Computed values

GGA-PBEsol predicts that delafossite PdCoO2 (space group R-3m, #166) has a lattice constant a of 2.815 Å and a c of 17.63 Å. Experimentally, it has a = 2.831, c = 17.746 Å (delafossite 3R, hexagonal setting, powder X-ray diffraction).
r2SCAN meta-GGA predicts that Hf2NiSi2 (space group C2/m, #12) has a lattice constant a of 9.665 Å, a b-axis length of 3.854 Å and a c of 9.388 Å.
GGA-PBEsol gives Nb substituting for Ta in GdTaO4 (space group P2/c) (1 in 4) a lattice constant a of 5.146 Å, a b-axis length of 5.469 Å, a c of 5.330 Å, a ⟨d⟩ from the doped site to its 6 NNs of 2.022 Å and a change in cell volume per atom of -0.125 %.
r2SCAN meta-GGA gives Li substituting for Ti (3-fold site) in epsilon-TiO (1 out of 18) a lattice constant a of 4.980 Å, a c of 2.854 Å, a ⟨d⟩ from the doped site to its 3 NNs of 1.935 Å and a change in cell volume per atom of -0.405 %.
r2SCAN meta-GGA predicts that F substituting for O in SrHOBr (space group P63mc, #186) (1 out of 8) has a lattice constant a of 4.248 Å, a c of 10.56 Å, a mean nearest-neighbor distance d_NN of the dopant site of 0.988 Å and a change in cell volume per atom of 2.282 %.
r2SCAN meta-GGA predicts that KCuHfS3 (space group Cmcm, #63) has a lattice constant a of 3.725 Å, a b-axis length of 14.11 Å and a c of 9.748 Å. In the lab, KCuHfS3 (Cmcm) shows a = 3.7, c = 9.86 Å (X-ray photographs at room temperature, on the paper's own axes).
r2SCAN meta-GGA predicts that In substituting for Hf in HfGeO4 (space group C2/c, #15) (1 out of 4) has a lattice constant a of 6.876 Å, a b-axis length of 10.61 Å, a c of 4.865 Å, a ⟨d⟩ from the doped site to its 8 NNs of 2.265 Å and a change in cell volume per atom of 1.847 %.
r2SCAN meta-GGA predicts that In substituting for W in scheelite-type BaWO4 (space group I41/a) (1 in 8) has a lattice constant a of 5.679 Å, a c of 12.71 Å, a ⟨d⟩ from the doped site to its 4 NNs of 2.048 Å and a change in cell volume per atom of 1.441 %.
r2SCAN meta-GGA gives Sn substituting for Sb (site 3 of 3) in In2AsSb (space group Pm, #6) (1 out of 6) a lattice constant a of 6.409 Å, a b-axis length of 4.402 Å, a c of 13.48 Å, a ⟨d⟩ from the doped site to its 4 NNs of 2.788 Å and a change in cell volume per atom of -0.228 %.
GGA-PBEsol gives Hg2SiS4 (space group I-4, #82) a lattice constant a of 5.392 Å and a c of 10.81 Å.
r2SCAN meta-GGA gives Ag substituting for Al (site 1 of 2) in rhombohedral Al4C3 (1 out of 16) a lattice constant a of 3.348 Å, a c of 25.33 Å, a ⟨d⟩ from the doped site to its 4 NNs of 2.214 Å and a change in cell volume per atom of 2.455 %.
r2SCAN meta-GGA gives Au2AgInSb (space group P3m1, #156) a lattice constant a of 4.312 Å and a c of 6.999 Å.
r2SCAN meta-GGA gives Mn substituting for Cu (site 1 of 2) in Cu2InAlS3Se (space group P1) (1 in 8) a lattice constant a of 5.491 Å, a b-axis length of 5.516 Å, a c of 6.722 Å, a ⟨d⟩ from the doped site to its 4 NNs of 2.436 Å and a change in cell volume per atom of 1.894 %.
r²SCAN+D3(BJ) gives Sb substituting for Se (site 3 of 4) in Hf5S4Se4Te2 (space group Cm, #8) (1 out of 8) a lattice constant a of 32.57 Å, a b-axis length of 3.744 Å, a c of 6.290 Å, a ⟨d⟩ from the doped site to its 3 NNs of 2.877 Å and a change in cell volume per atom of -0.648 %.
r2SCAN meta-GGA predicts that O substituting for F (next to 4 Rb) in Rb3PdF5 (space group P4/mbm, #127) (1 out of 20) has a lattice constant a of 7.441 Å, a c of 6.397 Å, a ⟨d⟩ from the doped site to its 4 NNs of 2.787 Å and a change in cell volume per atom of 0.529 %.
HSE06 hybrid DFT gives Bi substituting for P in chalcopyrite ZnSnP2 (space group I-42d) (6.25% Bi) a lattice constant a of 5.717 Å, a c of 11.44 Å, a ⟨d⟩ from the doped site to its 4 NNs of 2.722 Å and a change in cell volume per atom of 2.705 %.
r2SCAN meta-GGA gives Pb substituting for In (next to 3 As and 1 Sb) in In3GaAsSb3 (space group R3m) (1 in 12) a lattice constant a of 4.517 Å, a c of 44.00 Å, a ⟨d⟩ from the doped site to its 4 NNs of 2.864 Å and a change in cell volume per atom of 1.387 %.
r2SCAN meta-GGA predicts that InGaP2 (space group P-4m2, #115) has a lattice constant a of 4.004 Å and a c of 22.86 Å.
r2SCAN meta-GGA gives In substituting for Sn in ZnSnAsSb (space group I212121, #24) (1 out of 8) a lattice constant a of 6.064 Å, a b-axis length of 6.064 Å, a c of 12.29 Å, a ⟨d⟩ from the doped site to its 4 NNs of 2.731 Å and a change in cell volume per atom of -0.431 %.
GGA-PBEsol predicts that TiCu2 (space group Cmcm, #63) has a lattice constant a of 7.857 Å, a b-axis length of 4.510 Å, a c of 4.348 Å, a calculated density of 7.542 g/cm3, a mean nearest-neighbour distance of 2.552 Å and a shortest interatomic distance of 2.551 Å.
HSE06 hybrid DFT gives S substituting for Cl (4-fold site) in RbLiCl2 (space group Cmcm, #63) (1 out of 24) a lattice constant a of 4.163 Å, a b-axis length of 14.48 Å, a c of 7.285 Å, a ⟨d⟩ from the doped site to its 2 NNs of 2.477 Å and a change in cell volume per atom of 0.545 %.
r2SCAN meta-GGA gives Na substituting for Sr (site 2 of 3) in Sr3Mn2FeO9 (space group P3m1, #156) (1 out of 9) a lattice constant a of 5.365 Å, a c of 6.571 Å, a ⟨d⟩ from the doped site to its 12 NNs of 2.704 Å and a change in cell volume per atom of -1.109 %.
r²SCAN+D3(BJ) predicts that 1T-TaS2 has a lattice constant a of 3.363 Å and a c of 5.924 Å. In the lab, it shows a = 3.36, c = 5.9 Å (1T, 298 K, powder X-ray diffraction).
r2SCAN meta-GGA gives Be substituting for Mg (site 1 of 2) in Mg3Pb5S8 (space group Amm2, #38) (1 out of 6) a lattice constant a of 5.824 Å, a b-axis length of 7.950 Å, a c of 16.42 Å, a ⟨d⟩ from the doped site to its 6 NNs of 2.715 Å and a change in cell volume per atom of 1.018 %.
HSE06 hybrid DFT predicts that β-Si3N4 (space group P63/m) has a lattice constant a of 7.594 Å, a c of 2.901 Å, a calculated density of 3.216 g/cm3, a mean nearest-neighbour distance of 1.729 Å and an average bond length from Si to its 4 closest atoms of 1.731 Å. Experimentally, it has a = 7.595 Å (β) and a density of 3.1 g/cm³ (β, ceramic, hot-pressed).
r2SCAN meta-GGA predicts that Ta3Mo5 (space group Im-3m, #229) has a lattice constant a of 6.400 Å, a calculated density of 12.96 g/cm3, a mean nearest-neighbour distance of 2.771 Å and an average bond length from Mo to its 8 closest atoms of 2.771 Å.
r2SCAN meta-GGA predicts that Nb substituting for Mo (site 2 of 2) in alpha-NiMoO4 (12.5% Nb doping) has a lattice constant a of 9.548 Å, a b-axis length of 8.680 Å, a c of 7.668 Å, a ⟨d⟩ from the doped site to its 4 NNs of 1.890 Å and a change in cell volume per atom of -0.363 %.
r2SCAN meta-GGA predicts that Ir substituting for Al in AlB2 (space group P6/mmm, #191) (1 out of 24) has a lattice constant a of 2.996 Å, a c of 3.265 Å, a ⟨d⟩ from the doped site to its 12 NNs of 2.411 Å and a change in cell volume per atom of 0.093 %.
r2SCAN meta-GGA gives YPt2Pd3 (space group C2/m, #12) a lattice constant a of 9.810 Å, a b-axis length of 5.662 Å and a c of 7.819 Å.
r2SCAN meta-GGA gives Al substituting for Sn (site 2 of 2) in SnTaO3 (space group C2) (1 in 6) a lattice constant a of 5.319 Å, a b-axis length of 9.137 Å, a c of 6.884 Å, a ⟨d⟩ from the doped site to its 2 NNs of 1.948 Å and a change in cell volume per atom of -2.150 %.
r2SCAN meta-GGA predicts that Hg substituting for Cd in wurtzite CdSe (1 out of 18) has a lattice constant a of 4.342 Å, a c of 7.083 Å, a ⟨d⟩ from the doped site to its 4 NNs of 2.678 Å and a change in cell volume per atom of 0.153 %.
r2SCAN meta-GGA gives Mg2ZrAu2Ga2 (space group C2/m, #12) a lattice constant a of 7.585 Å, a b-axis length of 4.370 Å, a c of 8.304 Å, a calculated density of 8.538 g/cm3, a mean nearest-neighbour distance of 2.684 Å and an average bond length from Au to its 11 closest atoms of 2.896 Å.